Calculated properties

rVV10 run on triclinic C8H12Cl4N4O2V2 (P-1), at 2 GPa finished: magnetic moment = 0.06 μ_B/atom
WC run on tetragonal MoNb3Ru2 (P4/mmm) finished: theoretical electronic band gap = 0.00 eV
DD-RSH-CAM run on Rb3K2LiAs2 (R-3m), on the lattice of Rb3K2LiSb2 finished: theoretical E_g^dir = 1.031 eV
DFT (r2SCAN) run on monoclinic sodium nickel oxide, +1.5% biaxial strain in the (001) plane finished: volume per atom = 9.9 A^3/atom [measured: unstrained NaNiO2 (C2/m): volume = 9.98 Å³/atom (diffraction)]
DFT (PBEsol) run on cubic O4SiSn (F-43m) (remark: without LO-TO splitting) finished: top zone-centre optical mode = 1080 cm⁻¹
DFT-LDA run on hexagonal Al3Hf3NiPt2 (P-62m), +2.4% uniaxial strain along [0001] finished: volume per atom = 16.1 A^3/atom
SOGGA run on stannite-type copper zinc germanium selenide finished: volume per atom = 21.2 A^3/atom [measured: volume = 21.73 Å³/atom (diffraction)]
DFT (r2SCAN) run on Ga2BNP2 (Cm) finished: lattice parameter a = 11.24 Å, b = 3.408 Å, cell length c = 4.889 Å, volumetric mass density = 4.417 g/cm^3, avg. NN distance r_NN = 1.866 Å, angle between the a and c axes of the conventional cell = 114.8 deg